Computed values

* monoclinic ordered WTe₀.₇₅S₁.₂₅ (Pm): rVV10 ΔE_f -0.5 eV/atom
* rhombohedral V₂Ru₃Ge₂ (R3m): PET-OMAD-S (machine-learned potential) ΔE_f -0.3 eV/atom
* Pd8GaTe2 (P-1): rev-vdW-DF2 (remark: doubtful: it includes the strain energy of another functional's geometry) ΔE_f -0.2 eV/atom
* orthorhombic TiSnS₂Se₂ (Imm2): r2SCAN ΔE_f -0.9 eV/atom
* orthorhombic Sr₂CdSb₂ (Cmc2₁): HSE06 ΔE_f -1.0 eV/atom
* SrRhSn (P4/nmm): r2SCAN ΔE_f -0.7 eV/atom
* tetragonal Ba₃Mg₂ (P4/mmm): r2SCAN ΔE_f 0.0 eV/atom
* orthorhombic Mg₂BiSbN₄ (Pmn2₁): MACE-MPA-0+D3(BJ) (machine-learned potential) (remark: doubtful: it relaxed to a cell whose proportions differ from the given one's by over 8%) ΔE_f -0.3 eV/atom
* tetragonal MgPtIn (I4mm): r2SCAN+SOC (remark: doubtful: it includes the strain energy of another functional's geometry) ΔE_f -0.6 eV/atom
* triclinic BaI₄ (P1̄): HSE06 (remark: doubtful: it includes the strain energy of another functional's geometry) ΔE_f -1.3 eV/atom
* YTaN2 (P63/mmc): HSE06 (remark: doubtful: it includes the strain energy of another functional's geometry) ΔE_f -1.6 eV/atom
* Co2Ni3 (R-3m): PBEsol ΔE_f 0.0 eV/atom
* tetragonal GaB₄As₄Sb (I4̄): PBEsol ΔE_f 0.1 eV/atom
* BaCuSn (P4/nmm): LDA (remark: doubtful: it includes the strain energy of another functional's geometry) ΔE_f -0.4 eV/atom
* Si4CGe3 (Cm): HSE06 ΔE_f 0.3 eV/atom
* Sc2ZrNiAu2Al3 (Amm2): PET-OMat-S (machine-learned potential) ΔE_f -0.7 eV/atom
* orthorhombic SrCaScAg₄Ge₃ (I2₁2₁2₁): r2SCAN ΔE_f -0.3 eV/atom
* tetragonal TaIr (I4₁/amd): LDA (remark: doubtful: it includes the strain energy of another functional's geometry) ΔE_f -0.5 eV/atom
* orthorhombic Ag₂PO₄ (Fddd): SOGGA (remark: doubtful: it includes the strain energy of another functional's geometry) ΔE_f -1.2 eV/atom
* L12 YPd₃ (Pm3̄m): MS1 (remark: doubtful: it includes the strain energy of another functional's geometry) ΔE_f -0.9 eV/atom [expt.: formation enthalpy -316 kJ/mol, or -0.8188 eV/atom (direct synthesis calorimetry)]
* tetragonal Li₂HgBr₄ (I4̄): r2SCAN+SOC ΔE_f -1.3 eV/atom
* orthorhombic ordered HfZr₁.₅Ti₀.₅In (Fmmm): r2SCAN ΔE_f -0.2 eV/atom
* V2ZnN (R-3m): HSE06 (remark: doubtful: it includes the strain energy of another functional's geometry) ΔE_f -0.7 eV/atom
* monoclinic Mo₃Se₃STe₂ (Cm): r2SCAN+rVV10 ΔE_f -0.6 eV/atom
* Ta2Nb2Cr3 (P3m1): MS-B86bl (remark: doubtful: it includes the strain energy of another functional's geometry) ΔE_f 0.1 eV/atom
* triclinic Sb₃AsN₄O₄ (P1): LDA (remark: doubtful: it includes the strain energy of another functional's geometry) ΔE_f -0.2 eV/atom
* hexagonal ScRhAs (P6̄2m): r2SCAN ΔE_f -1.2 eV/atom
* orthorhombic Ba₂CaZn₁₁ (Immm): PBEsol ΔE_f -0.2 eV/atom
* WSeS (Cm): rev-vdW-DF2 ΔE_f -0.8 eV/atom
* hexagonal FrScSe₂ (P6₃/mmc): r2SCAN+D3(BJ)+SOC (remark: doubtful: it includes the strain energy of another functional's geometry) ΔE_f -1.8 eV/atom
* orthorhombic MnPd₃PtZn₃ (Pmmm): r2SCAN+rVV10 ΔE_f -0.6 eV/atom
* rhombohedral Mg₃Zn₃Se₅O (R32): MACE-MPA-0+D3(BJ) (machine-learned potential) ΔE_f -1.0 eV/atom